Relaxed structures from a DFT study of Fe on Y's site in Y2O3 (Ia-3)

They can include metastable forms and reference structures, such as a clean host or a free molecule. Learned potentials proposed many of the starting structures, and made any amorphous part.

A periodic cell (FeO48Y31, charge +2, net moment 7 μB), relaxed in HSE06:
80
Lattice="0 0 -10.6087 0 10.6087 0 10.6087 0 0" pbc="T T T"
Y 7.958 2.286 -10.593
Y 2.724 3.054 -10.536
Fe 10.251 10.578 -10.508
O 9.113 9.278 -9.651
O 3.845 1.398 -9.57
O 6.82 3.923 -9.564
O 1.483 6.735 -9.574
O 1.221 9.758 -9.371
O 9.643 1.387 -9.284
O 1.056 3.844 -9.222
O 6.352 6.812 -9.238
O 4.197 9.123 -9.225
O 6.703 1.044 -9.119
O 3.942 4.285 -9.104
O 9.235 6.374 -9.133
Y 5.336 2.668 -8.297
Y 10.579 7.935 -8.349
Y 3.033 0.061 -7.955
Y 7.614 5.311 -7.951
Y 2.302 5.329 -7.943
Y 8.298 10.602 -7.938
Y 0.026 2.635 -7.628
Y 5.29 7.948 -7.605
O 1.384 1.001 -6.811
O 9.242 4.244 -6.816
O 3.912 6.36 -6.781
O 6.68 9.559 -6.804
O 4.254 1.48 -6.706
O 6.36 3.816 -6.688
O 1.029 6.815 -6.701
O 9.569 9.112 -6.726
O 9.134 1.369 -6.375
O 1.492 3.912 -6.36
O 6.788 6.685 -6.353
O 3.786 9.244 -6.349
Y 2.659 2.314 -5.307
Y 7.958 2.988 -5.322
Y 0.004 5.286 -5.32
Y 5.304 5.298 -5.308
Y 2.65 7.604 -5.291
Y 7.945 8.297 -5.326
Y 5.318 10.604 -5.306
Y 10.607 10.597 -5.311
O 6.816 1.366 -4.253
O 3.823 3.907 -4.258
O 9.134 6.692 -4.25
O 1.478 9.198 -4.147
O 1.05 1.475 -3.925
O 9.565 3.791 -3.926
O 4.244 6.774 -3.925
O 6.356 9.112 -3.929
O 3.935 1.046 -3.82
O 6.695 4.254 -3.824
O 1.358 6.338 -3.794
O 9.228 9.549 -3.833
Y 5.332 2.655 -2.998
Y 10.54 7.917 -3.025
Y 2.357 0.011 -2.709
Y 3.001 5.273 -2.666
Y 8.298 5.279 -2.663
Y 7.615 10.573 -2.651
Y 10.549 2.618 -2.322
Y 5.301 7.938 -2.33
O 1.383 4.134 -1.501
O 6.698 6.348 -1.501
O 3.902 9.538 -1.504
O 9.302 0.906 -1.366
O 6.392 1.48 -1.38
O 4.283 3.82 -1.37
O 9.599 6.79 -1.382
O 1.59 1.439 -1.097
O 9.12 3.891 -1.056
O 3.798 6.678 -1.051
O 6.771 9.216 -1.052
O 0.947 9.479 -1.047
Y 5.319 0.006 -0.012
Y 0.002 5.282 -0.006
Y 5.329 5.309 -0.005
Y 7.935 7.6 -0.035
Y 2.717 8.298 -0.005

A periodic cell (FeO48Y31, charge +2, net moment 3 μB), relaxed in HSE06 with forces of up to 0.13 eV/Å left:
80
Lattice="0 0 -10.6087 0 10.6087 0 10.6087 0 0" pbc="T T T"
Y 7.986 2.249 -10.579
Y 2.722 3.057 -10.528
Fe 10.469 10.502 -10.52
O 9.183 9.264 -9.705
O 3.848 1.403 -9.567
O 6.835 3.907 -9.57
O 1.47 6.752 -9.581
O 9.805 1.244 -9.348
O 1.178 9.808 -9.315
O 1.051 3.848 -9.222
O 6.353 6.817 -9.24
O 4.151 9.136 -9.237
O 6.738 1.035 -9.122
O 3.941 4.281 -9.099
O 9.232 6.38 -9.134
Y 5.345 2.663 -8.296
Y 10.593 7.956 -8.345
Y 2.987 0.063 -7.955
Y 7.617 5.315 -7.955
Y 8.326 10.56 -7.964
Y 2.301 5.346 -7.943
Y 0.056 2.645 -7.617
Y 5.274 7.956 -7.619
O 1.39 1.044 -6.768
O 9.248 4.245 -6.816
O 3.911 6.364 -6.782
O 6.682 9.559 -6.816
O 4.254 1.489 -6.702
O 6.361 3.82 -6.688
O 1.03 6.818 -6.698
O 9.559 9.105 -6.722
O 9.126 1.373 -6.437
O 1.49 3.923 -6.361
O 6.778 6.689 -6.36
O 3.783 9.252 -6.358
Y 5.312 0.003 -5.313
Y 2.667 2.323 -5.295
Y 7.96 2.986 -5.33
Y 5.304 5.305 -5.305
Y 10.607 5.306 -5.306
Y 2.645 7.612 -5.293
Y 7.934 8.292 -5.323
Y 10.599 10.605 -5.321
O 6.827 1.36 -4.246
O 3.83 3.918 -4.246
O 9.118 6.696 -4.246
O 1.467 9.216 -4.197
O 1.037 1.485 -3.907
O 9.567 3.79 -3.921
O 4.243 6.786 -3.92
O 6.351 9.122 -3.912
O 3.929 1.048 -3.812
O 6.696 4.247 -3.83
O 1.357 6.36 -3.783
O 9.214 9.574 -3.847
Y 5.336 2.656 -2.992
Y 10.543 7.967 -2.996
Y 2.307 0.007 -2.717
Y 2.996 5.29 -2.657
Y 8.296 5.28 -2.666
Y 7.61 10.542 -2.647
Y 10.575 2.637 -2.304
Y 5.272 7.943 -2.307
O 1.385 4.144 -1.498
O 6.685 6.348 -1.502
O 3.862 9.569 -1.497
O 6.449 1.48 -1.374
O 4.28 3.815 -1.36
O 9.581 6.763 -1.387
O 9.412 0.783 -1.244
O 0.801 9.428 -1.226
O 9.125 3.851 -1.052
O 1.53 1.414 -1.041
O 3.77 6.706 -1.035
O 6.748 9.213 -1.041
Y 5.301 -0.001 -0.004
Y 5.318 5.323 -0.001
Y 10.605 5.292 -0.003
Y 7.945 7.599 -0.042
Y 2.607 8.374 -0.024

A periodic cell (FeO48Y31, charge +1, net moment 6 μB), relaxed in HSE06 with forces of up to 0.19 eV/Å left:
80
Lattice="0 0 -10.6087 0 10.6087 0 10.6087 0 0" pbc="T T T"
Y 8.006 2.251 -10.586
Y 2.644 2.988 -10.582
Y 5.284 5.285 -10.603
Y 5.299 10.605 -10.598
O 9.172 9.389 -9.875
O 3.828 1.377 -9.56
O 6.817 3.913 -9.565
O 1.498 6.706 -9.552
O 9.683 1.41 -9.282
O 1.049 3.841 -9.221
O 6.336 6.794 -9.245
O 4.169 9.123 -9.233
O 1.197 9.669 -9.232
O 6.719 1.027 -9.111
O 3.927 4.244 -9.108
O 9.228 6.444 -9.116
Y 5.323 2.647 -8.304
Y 0.057 7.918 -8.277
Y 2.963 0.027 -7.966
Y 7.604 5.312 -7.952
Y 8.344 0.037 -7.945
Y 2.328 5.301 -7.947
Y 0.024 2.647 -7.631
Y 5.282 7.965 -7.622
O 1.379 1.048 -6.773
O 9.239 4.264 -6.813
O 3.923 6.358 -6.783
O 9.557 9.126 -6.764
O 6.69 9.577 -6.811
O 4.248 1.482 -6.694
O 6.354 3.817 -6.687
O 1.05 6.813 -6.687
O 9.114 1.381 -6.38
O 1.503 3.925 -6.351
O 6.78 6.693 -6.362
O 3.79 9.237 -6.361
Y 0.009 0.004 -5.3
Y 2.661 2.305 -5.287
Y 7.955 2.998 -5.309
Y 0.005 5.29 -5.291
Y 5.305 5.303 -5.301
Y 2.661 7.615 -5.28
Y 7.943 8.302 -5.324
Y 5.3 10.605 -5.301
O 6.814 1.365 -4.251
O 3.824 3.92 -4.251
O 9.115 6.682 -4.27
O 1.485 9.233 -4.234
O 1.038 1.486 -3.894
O 9.569 3.793 -3.918
O 4.257 6.792 -3.913
O 6.353 9.11 -3.907
O 9.223 9.561 -3.857
O 3.922 1.042 -3.799
O 6.69 4.247 -3.82
O 1.372 6.358 -3.798
Y 5.318 2.639 -2.988
Y 10.583 7.975 -2.985
Y 8.312 5.277 -2.671
Y 2.269 0.011 -2.632
Y 2.99 5.289 -2.647
Y 7.636 10.579 -2.637
Y 10.595 2.627 -2.268
Y 5.277 7.948 -2.302
O 1.374 4.224 -1.48
O 6.681 6.335 -1.494
O 3.903 9.569 -1.49
O 9.313 0.927 -1.404
O 6.394 1.464 -1.373
O 4.249 3.791 -1.367
O 9.563 6.753 -1.396
O 0.934 9.24 -1.346
O 9.124 3.892 -1.035
O 3.782 6.69 -1.043
O 6.806 9.21 -1
O 1.412 1.331 -0.923
Fe 0.082 0.108 -0.095
Y 7.926 7.535 -0.059
Y 0.011 5.301 -0.005
Y 2.587 8.347 -0.032

A periodic cell (FeO48Y31, charge -1, net moment 4 μB), relaxed in HSE06:
80
Lattice="0 0 -10.6087 0 10.6087 0 10.6087 0 0" pbc="T T T"
Fe 0.011 0.024 -10.577
Y 5.3 0 -10.607
Y 7.995 2.265 -10.598
Y 2.623 2.973 -10.601
Y 5.301 5.307 -10.604
Y 10.6 5.304 -10.606
O 3.821 1.384 -9.559
O 6.795 3.919 -9.562
O 1.485 6.689 -9.568
O 9.121 9.234 -9.566
O 9.566 1.486 -9.224
O 1.042 3.828 -9.221
O 6.35 6.803 -9.228
O 4.255 9.128 -9.222
O 6.681 1.037 -9.113
O 3.92 4.261 -9.112
O 9.224 6.35 -9.12
O 1.366 9.582 -9.134
Y 5.304 2.65 -8.305
Y 0 8.002 -8.341
Y 2.969 0.004 -7.977
Y 2.295 5.311 -7.955
Y 7.607 5.304 -7.963
Y 8.337 10.603 -7.995
Y -0.001 2.63 -7.628
Y 5.299 7.966 -7.609
O 1.379 1.046 -6.778
O 9.228 4.256 -6.798
O 3.921 6.351 -6.792
O 6.684 9.566 -6.798
O 4.255 1.494 -6.678
O 6.346 3.814 -6.679
O 1.036 6.801 -6.688
O 9.568 9.118 -6.683
O 3.803 9.233 -6.35
O 9.121 1.382 -6.344
O 1.49 3.927 -6.343
O 6.792 6.685 -6.349
Y 5.302 -0.001 -5.299
Y 2.644 2.3 -5.292
Y 7.961 2.996 -5.301
Y 5.3 5.306 -5.3
Y 10.604 5.304 -5.298
Y 2.637 7.611 -5.303
Y 7.954 8.312 -5.306
Y 10.602 10.606 -5.301
O 6.797 1.378 -4.251
O 3.811 3.925 -4.255
O 9.105 6.681 -4.261
O 1.481 9.229 -4.262
O 1.031 1.489 -3.915
O 9.56 3.805 -3.916
O 4.252 6.797 -3.92
O 6.342 9.112 -3.921
O 3.913 1.041 -3.806
O 6.678 4.256 -3.808
O 1.373 6.353 -3.804
O 9.219 9.565 -3.82
Y 5.297 2.641 -2.991
Y 10.601 7.98 -2.976
Y 2.26 0.003 -2.604
Y 2.991 5.302 -2.641
Y 8.307 5.299 -2.647
Y 7.628 10.606 -2.623
Y 10.597 2.609 -2.262
Y 5.296 7.958 -2.293
O 9.225 1.042 -1.479
O 1.378 4.258 -1.477
O 6.679 6.346 -1.493
O 3.921 9.575 -1.488
O 6.343 1.485 -1.376
O 4.25 3.808 -1.371
O 9.559 6.784 -1.381
O 1.054 9.104 -1.391
O 1.467 1.368 -1.022
O 9.112 3.922 -1.031
O 3.803 6.687 -1.041
O 6.782 9.225 -1.041
Y 7.978 7.634 0
Y 2.607 8.341 -0.005

A periodic cell (FeO48Y31, charge +3, net moment 4 μB), relaxed in DD-RSH-CAM with forces of up to 0.17 eV/Å left:
80
Lattice="0 0 -10.6087 0 10.6087 0 10.6087 0 0" pbc="T T T"
Y 7.99 2.287 -10.573
Y 2.648 2.994 -10.585
Y 0.007 5.295 -10.603
Y 2.693 8.309 -10.581
Y 5.324 10.6 -10.58
Fe 0.003 0.32 -10.533
O 9.071 9.434 -9.843
O 3.847 1.382 -9.569
O 6.807 3.919 -9.564
O 1.518 6.71 -9.536
O 1.117 9.666 -9.439
O 9.687 1.446 -9.254
O 1.057 3.84 -9.209
O 6.334 6.779 -9.245
O 4.19 9.138 -9.207
O 6.732 1.053 -9.106
O 3.926 4.238 -9.147
O 9.237 6.463 -9.133
Y 5.32 2.662 -8.301
Y 0.069 7.899 -8.28
Y 3.001 0.04 -7.975
Y 7.618 5.313 -7.968
Y 8.303 0.058 -7.888
Y 2.345 5.297 -7.948
Y 0.024 2.664 -7.609
Y 5.288 7.967 -7.617
O 1.369 0.997 -6.793
O 9.24 4.248 -6.814
O 3.94 6.356 -6.759
O 9.56 9.135 -6.776
O 6.685 9.584 -6.787
O 4.235 1.453 -6.71
O 6.355 3.848 -6.686
O 1.061 6.797 -6.69
O 9.131 1.384 -6.356
O 6.789 6.711 -6.377
O 3.795 9.241 -6.351
O 1.524 3.895 -6.337
Y 2.591 2.203 -5.361
Y 7.95 2.988 -5.312
Y -0.001 5.261 -5.312
Y 5.394 5.389 -5.331
Y 2.669 7.61 -5.273
Y 7.942 8.312 -5.335
Y 5.316 10.605 -5.297
Y 10.602 10.585 -5.287
O 3.637 4.01 -4.359
O 9.096 6.649 -4.297
O 6.829 1.347 -4.218
O 1.497 9.219 -4.13
O 1.04 1.46 -3.903
O 9.541 3.788 -3.917
O 4.245 6.762 -3.897
O 6.356 9.118 -3.908
O 9.22 9.525 -3.867
O 3.925 1.166 -3.798
O 6.628 4.219 -3.817
O 1.364 6.327 -3.829
Y 10.52 7.863 -3.08
Y 5.428 2.57 -2.901
Y 8.291 5.258 -2.667
Y 2.329 0.08 -2.636
Y 2.944 5.379 -2.555
Y 7.67 10.547 -2.623
Y 10.588 2.639 -2.28
Y 5.296 7.96 -2.31
O 4.227 3.813 -1.46
O 1.367 4.228 -1.458
O 6.678 6.33 -1.5
O 1.061 9.047 -1.461
O 3.913 9.583 -1.472
O 6.426 1.458 -1.356
O 9.556 6.746 -1.414
O 9.328 0.937 -1.342
O 9.125 3.892 -1.044
O 3.809 6.707 -1.02
O 6.803 9.204 -1.012
O 1.389 1.309 -0.924
Y 7.908 7.521 -0.074
Y 5.303 5.283 -0.002

A periodic cell (FeO48Y31, charge +3, net moment 8 μB), relaxed in DD-RSH-CAM with forces of up to 0.16 eV/Å left:
80
Lattice="0 0 -10.6087 0 10.6087 0 10.6087 0 0" pbc="T T T"
Y 7.98 2.294 -10.576
Y 2.644 2.995 -10.587
Y 0.006 5.299 -10.603
Y 2.716 8.293 -10.58
Y 5.322 10.601 -10.584
Fe 10.592 0.349 -10.521
O 9.136 9.447 -9.879
O 3.848 1.386 -9.57
O 6.806 3.921 -9.562
O 1.519 6.706 -9.532
O 1.121 9.677 -9.451
O 9.668 1.463 -9.243
O 1.054 3.838 -9.206
O 6.336 6.784 -9.248
O 4.198 9.143 -9.201
O 6.729 1.05 -9.111
O 3.926 4.24 -9.148
O 9.235 6.476 -9.133
Y 5.317 2.663 -8.301
Y 0.074 7.902 -8.283
Y 3.003 0.042 -7.977
Y 7.618 5.316 -7.97
Y 8.308 0.059 -7.894
Y 2.343 5.293 -7.946
Y 0.022 2.667 -7.601
Y 5.288 7.967 -7.614
O 1.368 0.997 -6.793
O 9.239 4.25 -6.813
O 3.939 6.356 -6.759
O 9.561 9.136 -6.784
O 6.686 9.587 -6.789
O 4.231 1.454 -6.709
O 6.353 3.849 -6.687
O 1.061 6.799 -6.691
O 9.128 1.382 -6.354
O 6.788 6.711 -6.379
O 3.795 9.243 -6.351
O 1.527 3.897 -6.327
Y 2.587 2.196 -5.353
Y 7.946 2.989 -5.311
Y 10.607 5.266 -5.31
Y 5.394 5.388 -5.329
Y 2.668 7.61 -5.273
Y 7.944 8.312 -5.338
Y 5.314 10.604 -5.296
Y 10.599 10.584 -5.285
O 3.642 4.004 -4.357
O 9.095 6.651 -4.294
O 6.826 1.348 -4.218
O 1.495 9.217 -4.13
O 1.034 1.454 -3.897
O 9.537 3.789 -3.919
O 4.243 6.761 -3.898
O 6.358 9.116 -3.914
O 9.219 9.523 -3.865
O 3.917 1.152 -3.79
O 6.623 4.219 -3.815
O 1.363 6.326 -3.829
Y 10.522 7.863 -3.074
Y 5.419 2.567 -2.904
Y 8.289 5.258 -2.666
Y 2.322 0.068 -2.627
Y 2.943 5.377 -2.557
Y 7.668 10.548 -2.623
Y 10.585 2.642 -2.28
Y 5.298 7.957 -2.317
O 4.225 3.812 -1.461
O 1.364 4.229 -1.457
O 6.679 6.335 -1.5
O 3.917 9.576 -1.474
O 6.42 1.458 -1.36
O 9.55 6.741 -1.416
O 1.105 8.983 -1.449
O 9.316 0.944 -1.341
O 9.124 3.894 -1.041
O 3.819 6.698 -1.024
O 6.801 9.208 -1.016
O 1.377 1.31 -0.918
Y 7.911 7.532 -0.079
Y 5.307 5.28 -0.003

A periodic cell (FeO48Y31, charge +2, net moment 3 μB), relaxed in DD-RSH-CAM with forces of up to 0.25 eV/Å left:
80
Lattice="0 0 -10.6087 0 10.6087 0 10.6087 0 0" pbc="T T T"
Fe 10.33 0.018 -10.605
Y 7.959 2.283 -10.599
Y 2.721 3.045 -10.523
O 9.184 9.283 -9.69
O 3.863 1.405 -9.563
O 6.805 3.922 -9.565
O 1.467 6.772 -9.571
O 9.647 1.387 -9.314
O 1.066 3.866 -9.221
O 6.357 6.81 -9.241
O 4.158 9.134 -9.229
O 1.198 9.872 -9.179
O 6.712 1.045 -9.131
O 3.932 4.276 -9.123
O 9.225 6.365 -9.143
Y 5.346 2.669 -8.305
Y 10.55 7.904 -8.336
Y 7.611 5.309 -7.954
Y 8.327 10.601 -7.978
Y 3.087 0.076 -7.912
Y 2.301 5.332 -7.94
Y 0.028 2.635 -7.637
Y 5.296 7.951 -7.607
O 1.401 1.005 -6.798
O 9.241 4.245 -6.81
O 3.912 6.362 -6.778
O 6.693 9.562 -6.81
O 4.275 1.496 -6.685
O 6.365 3.826 -6.696
O 1.03 6.795 -6.699
O 9.572 9.12 -6.735
O 9.149 1.372 -6.394
O 1.489 3.908 -6.362
O 6.78 6.688 -6.362
O 3.821 9.238 -6.339
Y 2.664 2.313 -5.29
Y 7.958 2.99 -5.331
Y 0.003 5.293 -5.313
Y 5.306 5.298 -5.306
Y 2.657 7.598 -5.287
Y 7.949 8.3 -5.331
Y 5.329 10.605 -5.295
Y 10.606 10.598 -5.315
O 3.827 3.906 -4.251
O 9.137 6.697 -4.252
O 6.811 1.371 -4.249
O 1.482 9.203 -4.179
O 1.058 1.469 -3.885
O 9.558 3.796 -3.923
O 4.244 6.761 -3.917
O 6.362 9.113 -3.932
O 3.922 1.043 -3.812
O 6.695 4.248 -3.835
O 1.366 6.342 -3.794
O 9.226 9.553 -3.848
Y 5.327 2.651 -3
Y 10.558 7.947 -3.009
Y 2.996 5.266 -2.666
Y 8.292 5.297 -2.672
Y 2.314 10.584 -2.7
Y 7.609 10.572 -2.653
Y 10.53 2.642 -2.338
Y 5.306 7.942 -2.332
O 1.384 4.093 -1.484
O 6.694 6.354 -1.5
O 3.906 9.543 -1.509
O 9.277 0.929 -1.396
O 6.387 1.472 -1.384
O 4.269 3.819 -1.365
O 9.587 6.776 -1.393
O 9.116 3.896 -1.068
O 3.796 6.687 -1.053
O 6.764 9.214 -1.055
O 0.965 9.403 -1.136
O 1.421 1.274 -0.906
Y 2.709 8.291 -0.055
Y 5.319 0.004 -0.017
Y 5.332 5.312 -0.009
Y 10.604 5.279 -0.019
Y 7.951 7.612 -0.042

A periodic cell (FeO48Y31, charge +1, net moment 4 μB), relaxed in DD-RSH-CAM with forces of up to 0.33 eV/Å left:
80
Lattice="0 0 -10.6087 0 10.6087 0 10.6087 0 0" pbc="T T T"
Y 8.01 2.253 -10.598
Y 2.71 3.095 -10.538
Fe 10.508 10.513 -10.548
O 9.203 9.271 -9.689
O 3.817 1.408 -9.598
O 6.818 3.918 -9.565
O 1.472 6.717 -9.576
O 9.682 1.35 -9.283
O 1.054 3.864 -9.214
O 6.36 6.811 -9.239
O 4.203 9.145 -9.236
O 1.292 9.672 -9.214
O 6.718 1.04 -9.134
O 3.94 4.282 -9.114
O 9.228 6.378 -9.145
Y 5.338 2.659 -8.31
Y 0.006 7.977 -8.35
Y 2.977 0.03 -7.975
Y 7.613 5.32 -7.965
Y 8.342 10.588 -7.981
Y 2.294 5.331 -7.939
Y 0.033 2.633 -7.628
Y 5.289 7.97 -7.621
O 9.232 4.245 -6.81
O 3.913 6.365 -6.783
O 6.689 9.562 -6.808
O 1.386 1.048 -6.748
O 4.255 1.491 -6.705
O 6.355 3.823 -6.7
O 1.043 6.804 -6.7
O 9.569 9.129 -6.722
O 9.131 1.381 -6.393
O 6.774 6.692 -6.362
O 3.8 9.238 -6.363
O 1.483 3.922 -6.344
Y 2.666 2.303 -5.294
Y 7.944 2.997 -5.336
Y 5.3 5.304 -5.313
Y 10.6 5.32 -5.326
Y 2.652 7.604 -5.303
Y 7.943 8.308 -5.325
Y 5.31 10.607 -5.312
Y 10.593 10.604 -5.316
O 6.808 1.377 -4.252
O 9.111 6.689 -4.26
O 3.831 3.912 -4.245
O 1.48 9.216 -4.234
O 9.549 3.805 -3.925
O 4.248 6.779 -3.922
O 6.354 9.123 -3.921
O 9.223 9.557 -3.852
O 3.914 1.034 -3.817
O 1.052 1.467 -3.837
O 6.687 4.249 -3.838
O 1.366 6.347 -3.806
Y 5.324 2.642 -2.995
Y 10.573 7.962 -2.987
Y 3.002 5.298 -2.658
Y 8.279 5.313 -2.669
Y 2.278 10.555 -2.699
Y 7.638 10.583 -2.641
Y 10.524 2.688 -2.353
Y 5.281 7.96 -2.308
O 1.379 4.131 -1.487
O 6.686 6.371 -1.499
O 3.874 9.573 -1.493
O 9.369 0.947 -1.389
O 6.415 1.472 -1.382
O 4.273 3.834 -1.373
O 9.557 6.763 -1.394
O 0.908 9.253 -1.328
O 9.112 3.901 -1.069
O 6.764 9.225 -1.051
O 3.794 6.701 -1.049
O 1.485 1.231 -0.72
Y 5.3 0.003 -0.01
Y 5.329 5.328 -0.009
Y 10.596 5.303 -0.002
Y 7.96 7.616 -0.025
Y 2.597 8.362 -0.018

A periodic cell (FeO48Y31, charge -1, net moment 4 μB), relaxed in DD-RSH-CAM:
80
Lattice="0 0 -10.6087 0 10.6087 0 10.6087 0 0" pbc="T T T"
Fe -0.001 0.013 -10.587
Y 5.3 0 -10.607
Y 7.994 2.268 -10.598
Y 2.624 2.977 -10.603
Y 5.3 5.306 -10.605
Y 10.602 5.305 -10.606
Y 7.975 7.63 -10.607
O 3.826 1.387 -9.556
O 6.788 3.919 -9.557
O 1.479 6.691 -9.564
O 9.121 9.228 -9.557
O 9.555 1.487 -9.217
O 1.044 3.832 -9.219
O 6.351 6.796 -9.225
O 4.254 9.134 -9.22
O 6.683 1.04 -9.121
O 3.918 4.259 -9.117
O 9.221 6.353 -9.128
O 1.374 9.572 -9.131
Y 5.305 2.651 -8.307
Y 0.001 8.001 -8.339
Y 2.973 0.003 -7.977
Y 2.293 5.311 -7.955
Y 7.606 5.306 -7.961
Y 8.337 10.606 -7.994
Y 10.606 2.63 -7.625
Y 5.298 7.966 -7.608
O 1.381 1.049 -6.774
O 9.223 4.255 -6.79
O 3.917 6.354 -6.785
O 6.686 9.562 -6.791
O 4.253 1.488 -6.681
O 6.349 3.821 -6.683
O 1.042 6.795 -6.688
O 9.565 9.126 -6.684
O 6.783 6.688 -6.35
O 3.81 9.228 -6.352
O 9.128 1.385 -6.344
O 1.484 3.924 -6.346
Y 5.3 -0.001 -5.3
Y 2.645 2.298 -5.293
Y 7.96 2.997 -5.301
Y 5.299 5.304 -5.301
Y 10.604 5.304 -5.3
Y 2.639 7.611 -5.301
Y 7.954 8.312 -5.306
Y 10.604 10.607 -5.3
O 3.817 3.922 -4.251
O 9.112 6.683 -4.256
O 1.473 9.226 -4.261
O 6.789 1.381 -4.25
O 1.035 1.482 -3.913
O 9.557 3.813 -3.914
O 4.251 6.788 -3.918
O 6.346 9.118 -3.92
O 3.913 1.046 -3.811
O 6.682 4.255 -3.817
O 1.376 6.353 -3.813
O 9.217 9.56 -3.825
Y 5.299 2.642 -2.993
Y 10.605 7.977 -2.977
Y 2.26 0.001 -2.604
Y 7.626 -0.001 -2.625
Y 2.993 5.303 -2.64
Y 8.307 5.298 -2.646
Y 10.599 2.609 -2.262
Y 5.295 7.959 -2.293
O 9.219 1.049 -1.478
O 1.38 4.257 -1.471
O 6.681 6.35 -1.487
O 3.92 9.572 -1.48
O 6.345 1.478 -1.379
O 4.249 3.815 -1.377
O 9.555 6.779 -1.384
O 1.059 9.106 -1.395
O 1.47 1.377 -1.033
O 9.121 3.921 -1.034
O 3.811 6.69 -1.044
O 6.777 9.222 -1.045
Y 2.606 8.341 -0.004
